Volume, by material and method

### RbSb2F7 (P21/c)
| source | value | notes |
|---|---|---|
| r2SCAN+rVV10 | 17.01 Å³/atom | calculated |
| measured | 18.00 Å³/atom | diffraction |

### C6H7K2NO9S (P-1)
| source | value | notes |
|---|---|---|
| r2SCAN+rVV10 | 11.4 Å³/atom | calculated |
| measured | 11.80 Å³/atom | 133 K, diffraction |

### Nd(HCO2)(SO4)·H2O (P41)
| source | value | notes |
|---|---|---|
| r2SCAN+rVV10 | 10.54 Å³/atom | calculated |
| r²SCAN | 10.96 Å³/atom | calculated |
| measured | 10.93 Å³/atom | 293 K, diffraction |
| measured | 10.94 Å³/atom | 296 K, diffraction |

### PrOI (P4/nmm)
| source | value | notes |
|---|---|---|
| r²SCAN | 27.15 Å³/atom | calculated |
| rev-vdW-DF2 | 25.8 Å³/atom | calculated |
| PET-OMat-S (machine-learned potential) | 27.86 Å³/atom | calculated |
| GGA-PBE | 27.85 Å³/atom | calculated |
| r2SCAN+D4 | 26.37 Å³/atom | calculated |
| measured | 25.49 Å³/atom | diffraction |